- FeCoPtNi (Pmmm): SevenNet-l3i5 (machine-learned potential) average volume per atom 12.3 Å^3/atom
- Pb2C (Imm2), at 4 GPa: PET-MAD-S 1.6 (machine-learned potential) average volume per atom 23.3 Å^3/atom
- Ba3CaV2O9 (P63/mmc): PBE+U average volume per atom 14.6 Å^3/atom
- ZrSiCSn (P3m1): PET-OMat-S (machine-learned potential) (remark: doubtful: the cell's symmetry or starting geometry may have kept it from a lower structure) average volume per atom 19.2 Å^3/atom
- cubic barium fluoride (Fm-3m): GGA-PBE average volume per atom 20.7 Å^3/atom; vs measured: volume = 19.86 Å³/atom (diffraction)
- L21 LaAg2In, +1.5% equibiaxial strain in (110): GGA-PBEsol average volume per atom 22.7 Å^3/atom; vs measured: unstrained LaAg2In (Fm-3m): volume = 22.90 Å³/atom (diffraction)
- rocksalt magnesium oxide: rSCAN average volume per atom 9.2 Å^3/atom; vs measured: volume = 9.35 Å³/atom (300 K, diffraction)
- AgNiF4 (Cmmm): LDA average volume per atom 12.2 Å^3/atom
- Cu2ZnSnO4 (P-3m1), at 4 GPa: SevenNet-l3i5 (machine-learned potential) average volume per atom 13.2 Å^3/atom
- MnFe2Co (Pmmm): GGA-PBE average volume per atom 11.4 Å^3/atom
- TaPt2Te6 (C2/m): GGA-PBEsol average volume per atom 25.8 Å^3/atom
- Heusler MnFe2Si, +1.2% strain applied along the [111] axis: GGA-PBEsol average volume per atom 10.6 Å^3/atom; vs measured: unstrained MnFe2Si (Fm-3m): volume = 10.92 Å³/atom (diffraction)
- Ba2CaMoO6 (I4/m): GGA-PBE average volume per atom 15.1 Å^3/atom; vs measured: Ba2CaMoO6 (Fm-3m): volume = 14.71 Å³/atom (diffraction)
- niobium dioxide (NbO2) (I41/amd): GGA-PBE average volume per atom 12.0 Å^3/atom; vs measured: NbO2 (I41/a): volume = 11.72 Å³/atom (diffraction)
- Li2VO3 (Cc), ↑↓↑↓ spin stacking of (100) planes: GGA-PBE average volume per atom 8.5 Å^3/atom
- As2O5 (Fdd2), -2.4% biaxial strain in the (100) plane: MACE-MPA-0 (machine-learned potential) average volume per atom 16.3 Å^3/atom; vs measured: unstrained As2O5 (P212121): volume = 12.07 Å³/atom (diffraction)
- MnGa2SiO6 (P-6m2), at 3 GPa: GGA-PBEsol average volume per atom 10.2 Å^3/atom
- Mo12Pt2AgAl (P2/m), -1% equibiaxial strain in (010): EAM (force field) average volume per atom 16.0 Å^3/atom
- La2ScTiO6 (P4/mmm): GGA-PBE average volume per atom 13.0 Å^3/atom
- CaIn2Si2 (P4mm), +3% equibiaxial strain in (001): MACE-MPA-0 (machine-learned potential) average volume per atom 28.8 Å^3/atom
- K2TaBiO6 (P4/mmm), at 4 GPa: WC average volume per atom 13.6 Å^3/atom
- La5Si3 (I4/mcm): PET-OMat-S (machine-learned potential) average volume per atom 27.9 Å^3/atom; vs measured: volume = 28.05 Å³/atom (diffraction)
- SnSiO4 (Cc): MACE-MPA-0 (machine-learned potential) average volume per atom 18.5 Å^3/atom
- Hg3S2Se (P3m1), at 3 GPa: GGA-PBE average volume per atom 26.9 Å^3/atom
- V2CoNiSi8 (R3m): GGA-PBE average volume per atom 14.1 Å^3/atom
- Ti2CO2 (I-4m2), at 9 GPa: MACE-MPA-0 (machine-learned potential) average volume per atom 11.5 Å^3/atom
- HfSi4C5 (P3m1): GFN1-xTB (tight binding) average volume per atom 12.3 Å^3/atom
- LuCo3B2 (P6/mmm): PET-OMat-S (machine-learned potential) average volume per atom 10.6 Å^3/atom; vs measured: volume = 10.77 Å³/atom (diffraction)
- Mo4Se7Te (Pm), +4.5% biaxial strain in the (001) plane: GFN1-xTB (tight binding) (remark: doubtful: it relaxed to a cell whose proportions differ from the given one's by over 8%) average volume per atom 21.8 Å^3/atom
- CuZnO2 (R3m): SevenNet-0 (machine-learned potential) average volume per atom 12.1 Å^3/atom
- MgZn3O4 (P3m1), +1.2% biaxial strain in the (0001) plane: rigid-ion Morse (force field) average volume per atom 11.8 Å^3/atom
- cubic PrO2: r²SCAN average volume per atom 13.2 Å^3/atom; vs measured: volume = 13.08 Å³/atom (diffraction)